DFT results

SrGa2O4 in Fd-3m, on the lattice of SrSc2O4 | HISS | theoretical band-gap energy: 3.87 eV; vs lab value: unstrained SrGa2O4 (phase not stated): optical gap = 4.7 eV (optical absorption)
Ta4Nb3W in P4/mmm | HSE06 | theoretical band-gap energy: 0.00 eV
Y2Ag4Ga3Si in Amm2 | HSEsol | theoretical band-gap energy: 0.00 eV
LiCaBN2 in I-4m2 | sX-LDA | theoretical band-gap energy: 2.82 eV
lanthanum yttriate in P-3m1, at 7.5 GPa | GW (G₀W₀@r²SCAN) | theoretical band-gap energy: 5.44 eV
Ge4S7Te in Pm | HSE06+D3(BJ) | theoretical band-gap energy: 0.00 eV
Sn2ZrF8 in C2/m, -1.2% biaxial strain in the (001) plane | DD-RSH-CAM | theoretical band-gap energy: 6.70 eV
Hf3Pt2SSe9 in P3m1, -0.5% uniaxial strain along [1-100] | RS-DDH+SOC | theoretical band-gap energy: 0.55 eV
V3TaRu2 in P4/mmm | SG4 | theoretical band-gap energy: 0.00 eV
magnesium selenate in I-4 | HSE06 | theoretical band-gap energy: 6.27 eV
InAlPSb in P3m1, on the lattice of InAlAsSb | HSE06 | theoretical band-gap energy: 0.54 eV
BaCu2GeS4 in P3_121 | HSE06 | theoretical band-gap energy: 2.44 eV; vs lab value: band gap = 2.47 eV (powder)